DFT results

1. TiTaNbC3 [Imm2, #44]: MACE-MPA-0 (machine-learned potential) Voigt–Reuss–Hill shear modulus 209.0 GPa, VRH-averaged elastic modulus E 515.6 GPa
2. WTi3Si3Ge [Pm, #6]: r²SCAN electronic density of states near the Fermi level (within about 0.4 eV) 0.505 states/eV per atom
3. BaAg2TiS4 [I222, #23], neutral antisite titanium on the silver sublattice, 32-atom cell, from the pure elements: r²SCAN formation enthalpy -0.7 eV
4. ordered Mg0.4Cd0.6Te [Cm, #8], mercury on the cadmium site (site 2 of 3), 1 in 9: GGA-PBE calculated width of the largest electronic gap close to EF 1.033 eV, calculated energy gap between occupied and unoccupied states 1.033 eV [observed: Mg0.4Cd0.6Te (alloy, F-43m): band gap 2.35 eV (film, 5 K)]
5. ZnTe, slab cut parallel to the (10-10) plane, about 7 Å thick, with Se for the outermost Te: HSE calculated energy band gap 2.9 eV
6. (110) ordered Sc0.5Al0.5N surface [P4/mmm, #123], 8.6 Å film: GGA-PBEsol EA 2.4 eV
7. ScTi3N4 [R-3m], Nb substituting for Ti (site 1 of 2), 16.7% Nb: GGA-PBE electronic density of states near the Fermi level (within about 0.4 eV) 0.368 states/eV per atom
8. CSi3 [R-3m], P substituting for C, 1 in 8: GGA-PBE electronic density of states near the Fermi level (within about 0.4 eV) 0.178 states/eV per atom
9. Sb2SeTe2, sheet: rSCAN calculated energy band gap 0.9 eV
10. (11-20) NiAgAl2 surface [R3m, #160], 5.7 Å film: GGA-PBE surface energy per unit area 1.1 J/m^2
11. Na2Zn [I4/mcm], (101) surface, 4.5 Å film: r²SCAN (remark: doubtful: it includes the strain energy of another functional's geometry) surface energy per unit area 0.3 J/m^2
12. Co4IrPtNi2Si8 [Cm, #8]: r²SCAN (remark: doubtful: it includes the strain energy of another functional's geometry) ΔEf -0.5 eV atom⁻¹
13. HfZrNbN3 [I4mm, #107]: PET-OMat-S (machine-learned potential) minimum optical phonon frequency ω_min at the Γ point (imaginary modes negative) 116.4 cm-1
14. LiGaTe2 [R3m, #160]: optB86b-vdW (remark: doubtful: it includes the strain energy of another functional's geometry) ΔEf -0.5 eV atom⁻¹
15. (11-20) ordered InAs0.8Sb0.2 surface [R3m, #160], 8.7 Å film: GGA-PBEsol EA 4.1 eV
16. InGaAlAsSb2 [Cm]: GGA-PBE ΔE_mix vs. Cm Ga2AlAsSb2 and Cm In2AlAsSb2 -4.886 meV/atom
17. (110) YScN2 surface [P4/mmm, #123], 4.7 Å film: GGA-PBEsol mean nearest-neighbour distance 2.177 Å, slab thickness between the outermost nuclei 2.428 Å, minimum distance between any two atoms 2.043 Å
18. CsLaCdN2 [Cmc21, #36]: PET-MAD-S 1.6 (machine-learned potential) minimum optical phonon frequency ω_min at the Γ point (imaginary modes negative) 41.76 cm-1
19. (11-20) SrCu2Ga surface [R-3m, #166], 6.3 Å film: r²SCAN electronic density of states near the Fermi level (within about 0.2 eV) 0.631 states/eV per atom
20. cubic Laves phase HfZn2, copper on the zinc site, 6.25% Cu: LDA electronic density of states near the Fermi level (within about 0.4 eV) 0.941 states/eV per atom
21. RuNiGeSi [P21, #4]: GGA-PBEsol ΔEf -0.5 eV atom⁻¹
22. Si3Ge2Sn [Imm2, #44]: GGA-PBE (remark: doubtful: it includes the strain energy of another functional's geometry) ΔEf 0.1 eV atom⁻¹
23. Al3PAsSb [Imm2], (010) surface, 4.1 Å film: GGA-PBE mean nearest-neighbour distance 2.414 Å, slab thickness between the outermost nuclei 3.940 Å, minimum distance between any two atoms 2.298 Å
24. 24H-CdI2: PBE0@PBE calculated direct gap Eg,dir 4.046 eV [observed: CdI2 (P63mc): smallest direct gap 3.8 eV (at an unstated temperature, by optical reflectivity, on a single crystal)]